Calculated properties

At the r2SCAN+rVV10 level, YCrI (P-3m1) shows a largest atomic moment of 2.97 μB, a magnetisation of 0.00 T, a size of the spin polarisation at Fermi level of 0.0 % and a lead of parallel spins over the best other order of -613.3 meV per magnetic atom. At the r2SCAN level, Mn3SiO8 (Cmmm) shows a largest atomic moment of 2.45 μB and a lead of parallel spins over the best other order of -37 meV per magnetic atom. According to r2SCAN, FeH2 (I4/mmm) has a largest atomic moment of 3.14 μB, a magnetisation of 0.00 T and a lead of parallel spins over the best other order of -108 meV per magnetic atom. At the r2SCAN level, Fe8N7 (F-43m) shows a largest atomic moment of 3.16 μB, a magnetisation of 0.00 T, a size of the spin polarisation at Fermi level of 0.0 % and a lead of parallel spins over the best other order of -133.2 meV per magnetic atom. According to PBE, Cs4KGdTe4 (I222) has a largest atomic moment of 6.96 μB, a magnetisation of 0.15 T and a lead of parallel spins over the best other order of 0.0 meV per magnetic atom. At the r2SCAN+U+rVV10 level, Mn2SrO4 (Ama2) shows a largest atomic moment of 3.29 μB, a magnetisation of 0.00 T and a lead of parallel spins over the best other order of -18.9 meV per magnetic atom. According to r2SCAN, Al4MnTh2 (Cmcm) has a largest atomic moment of 3.80 μB, a magnetisation of 0.00 T, a size of the spin polarisation at Fermi level of 0.0 % and a lead of parallel spins over the best other order of -115 meV per magnetic atom. At the r2SCAN+rVV10 level, Mn2CdCs2S4 (P42/nnm) shows a largest atomic moment of 4.16 μB, a magnetisation of 0.00 T and a lead of parallel spins over the best other order of -105 meV per magnetic atom. At the r2SCAN level, YCo4B4 (P42/n) (remark: the magnetic order is undecided) shows a largest atomic moment of 0.25 μB, a magnetisation of 0.00 T, a size of the spin polarisation at Fermi level of 0.0 % and a lead of parallel spins over the best other order of -0.9 meV per magnetic atom. At the r2SCAN level, Pd2KRbF6 (Pmn21) shows a largest atomic moment of 1.22 μB, a magnetisation of 0.00 T and a lead of parallel spins over the best other order of -378 meV per magnetic atom. According to r2SCAN, CrNaON (Pna21) has a largest atomic moment of 1.68 μB, a magnetisation of 0.44 T, a size of the spin polarisation at Fermi level of 100 % and a lead of parallel spins over the best other order of 13 meV per magnetic atom. According to r2SCAN+U, Fe2BaO4 (P-31m) has a largest atomic moment of 3.64 μB, a magnetisation of 0.00 T and a lead of parallel spins over the best other order of -327 meV per magnetic atom. Experiment gives Fe2BaO4 (gamma, stuffed tridymite, orthorhombic Cmc2_1, Cmc21) an ordered moment of 3.74 μB (for Fe, 300 K, neutron powder diffraction). According to PBE, FeNiNaF6 (R3) has a largest atomic moment of 3.81 μB and a magnetisation of 0.30 T. According to PBE, Pt6CrGe (I-42m) has a largest atomic moment of 2.87 μB, a magnetisation of 0.30 T, a size of the spin polarisation at Fermi level of 36 % and a lead of parallel spins over the best other order of 62 meV per magnetic atom. According to r2SCAN+U, Fe3SrO4 (Pm-3n) (remark: the magnetic order is undecided) has a largest atomic moment of 3.45 μB and a magnetisation of 0.00 T. At the r2SCAN+U level, Fe2O3 (C2/c) shows a largest atomic moment of 3.91 μB, a magnetisation of 0.00 T and a lead of parallel spins over the best other order of -218.9 meV per magnetic atom. When Fe2O3 (α, corundum, R-3c) is measured, the ordered moment is 5 μB (for Fe). When Fe2O3 (γ (maghemite, defect spinel), Fd-3m) is measured, the saturation magnetisation is 0.511 T. According to r2SCAN, Zr2Co3Be (R-3m) has a largest atomic moment of 1.38 μB, a magnetisation of 0.44 T, a size of the spin polarisation at Fermi level of 31 % and a lead of parallel spins over the best other order of 0.0 meV per magnetic atom. At the PBE level, GdLiSi (P-62m) shows a largest atomic moment of 6.99 μB, a magnetisation of 0.00 T, a size of the spin polarisation at Fermi level of 0.0 % and a lead of parallel spins over the best other order of -3 meV per magnetic atom. At the r2SCAN level, Mn2P (Cmcm) shows a largest atomic moment of 3.31 μB, a magnetisation of 0.00 T, a size of the spin polarisation at Fermi level of 0.0 % and a lead of parallel spins over the best other order of -179.2 meV per magnetic atom. Experiment gives Mn2P (hexagonal, P-62m) an ordered moment of 0.02 μB (for Mn, 4.2 K, Mn I site). At the r2SCAN+rVV10 level, WK2Cl6 (I4/m) shows a largest atomic moment of 1.17 μB, a magnetisation of 0.00 T and a lead of parallel spins over the best other order of -9 meV per magnetic atom. At the r2SCAN+rVV10 level, VLaKO4 (P21/m) (remark: the magnetic order is undecided) shows a largest atomic moment of 0.64 μB, a magnetisation of 0.00 T and a lead of parallel spins over the best other order of -1 meV per magnetic atom. According to r2SCAN, KMn4AsS3 (P4/mmm) has a largest atomic moment of 3.91 μB, a magnetisation of 0.00 T and a lead of parallel spins over the best other order of -476.1 meV per magnetic atom. At the r2SCAN level, MnP-type FeP shows a largest atomic moment of 1.17 μB, a magnetisation of 0.00 T, a size of the spin polarisation at Fermi level of 0.0 % and a lead of parallel spins over the best other order of -74 meV per magnetic atom. In the lab, it shows an ordered moment of 0.46 μB (for Fe, 4.2 K, Fe I site). According to r2SCAN+U+rVV10, CrNaCl3 (I4/mcm) has a largest atomic moment of 3.39 μB, a magnetisation of 0.00 T and a lead of parallel spins over the best other order of -57.8 meV per magnetic atom.